crystal; symmetry; case; functional; remark; result; observed
AlGa3SbAs3; P3m1; -; r2SCAN meta-GGA; -; "elastic constant C44 34.54 GPa; Poisson's ratio (Hill average) 0.240; Vickers hardness (empirical estimate) 6.354 GPa; longitudinal speed of sound in a polycrystal 4.973 km/s; transverse speed of sound in a polycrystal 2.908 km/s; elastic Debye temperature 331.4 K"; -
NiHfSi3; Cmmm; -; HSE06 hybrid DFT; -; computed band gap 0.0 eV; -
PtSn2Se6; C2/m; +1% equibiaxial strain in (001); r2SCAN+rVV10; -; "lattice constant a 13.86 Å; lattice constant b 3.837 Å; lattice constant c 8.720 Å; density 6.678 g/cm³; mean distance to the nearest neighbour 2.603 Å; shortest distance from Sn to its first shell of neighbours 2.700 Å"; -
TiO3; Cmcm; -; r2SCAN+D3(BJ); -; formation energy -2.4 eV/atom; -
Fe2SrO4; Imma; -; vdW-DF-cx; -; largest spin moment on one atom 3.682 μB; -
HgInGa4Te8; P-42m; -; DFT-LDA; doubtful: it includes the strain energy of another functional's geometry; formation energy -0.2 eV/atom; -
Ca3GeSe4; P4/mmm; -; r2SCAN meta-GGA; -; elastic Debye temperature 328.7 K; -
CrIr3; Pm-3m; -; LAK; -; computed band gap 0.0 eV; -
Ga2MgSiO6; P-6m2; -; r2SCAN+D3(BJ); -; volume 10 Å³/atom; -
Bi2Ni2ScCe; P-4m2; fixed LaCeNi2Bi2 cell; GGA-PBEsol; doubtful; density of states within about 0.2 eV of the Fermi level 1.466 states/eV per atom; -
TaRb3Te4; I-43m; -; GGA-PBEsol; -; formation energy -0.7 eV/atom; -
WNbGe2Si2; C2/m; pressure: 2.5 GPa; GGA-PBEsol; -; density of states within about 0.2 eV of the Fermi level 0.257 states/eV per atom; -
Nb4SrBaO12; P2/m; -; PET-OMat-S (machine-learned potential); -; volume 14 Å³/atom; -
HgCsN3O6; R3; -1.5% equibiaxial strain in (0001); HSEsol; -; computed band gap 2.5 eV; -
GaAlS2Se; Cmc2_1; -; HSE06+D3; -; "lattice constant a 3.663 Å; lattice constant b 19.25 Å; lattice constant c 5.920 Å; density 3.816 g/cm³; mean distance to the nearest neighbour 2.301 Å; shortest distance from Ga to its first shell of neighbours 2.218 Å"; -
SbSnPS6; R3; -; MACE-MPA-0 (machine-learned potential); -; "elastic constant C44 16.24 GPa; Poisson's ratio (Hill average) 0.313; longitudinal speed of sound in a polycrystal 4.101 km/s; transverse speed of sound in a polycrystal 2.139 km/s; elastic Debye temperature 253.5 K"; -
SnIn4Se4; Pa-3; -; HSE06 hybrid DFT; -; formation energy -0.6 eV/atom; -
La4CuPdSn8; Cm; -; MACE-MPA-0 (machine-learned potential); -; volume 27 Å³/atom; -
SnNi2Sb; P-6m2; -; OFR2; -; volume 17 Å³/atom; -
Pd5NiSi3; I-4m2; ε_[100] = -1%, uniaxial; HSEsol; -; computed band gap 0.0 eV; -
GaAl3Ru4V4Nb4; P-43m; -; MS-PBEl; -; "density of states within about 0.4 eV of the Fermi level 0.210 states/eV per atom; spin polarisation near the Fermi level -16.01 %; largest spin moment on one atom 2.301 μB"; -
K2SnBrI3; I4mm; -; GGA-PBEsol; -; formation energy -1.2 eV/atom; -
Ta8Ru3Zn; P4/mmm; at 4 GPa; r2SCAN+SOC; -; density of states within about 0.4 eV of the Fermi level 0.700 states/eV per atom; -
Ta8Ru3Cu; P4/mmm; -; MACE-MPA-0 (machine-learned potential); -; bulk modulus 240 GPa; -
CSe2; Pa-3; pressure: 0.5 GPa; r2SCAN+rVV10; -; "lattice constant a 6.939 Å; density 3.379 g/cm³; mean distance to the nearest neighbour 1.692 Å; shortest distance from C to its first shell of neighbours 1.692 Å; longest distance from C to its first shell of neighbours 1.692 Å; change in volume -5.160 %"; -
C4H5IN2O; P-1; -3% biaxial strain in the (010) plane; HSE06+D3; -; volume 12 Å³/atom; unstrained C4H5IN2O (P-1): volume 12.42 Å³/atom (296 K, diffraction)
AgSrO2; Cmmm; -; revTPSS; doubtful: it includes the strain energy of another functional's geometry; formation energy -1.4 eV/atom; -
Pd4ZrHf3Ge4; Pm; under biaxial strain of +1% in the (001) plane, other dimensions fixed; r2SCAN meta-GGA; -; "mean distance to the nearest neighbour 2.621 Å; shortest distance from Hf to its first shell of neighbours 2.775 Å; longest distance from Hf to its first shell of neighbours 3.512 Å"; -
RuCrMo2N4; P-3m1; 9% unlike-species pairs, P-3m1 ordering; r2SCAN+rVV10; -; volume 9 Å³/atom; -
ordered PbSe0.5Te0.5; R-3m; -; DFT-LDA; -; energy relative to the Imma order -14.13 meV/atom; -
V6TaZr; Amm2; -; r2SCAN+SOC; -; computed band gap 0.0 eV; -
VTa3N5; Cm; -; GGA-PBEsol; -; volume 11 Å³/atom; -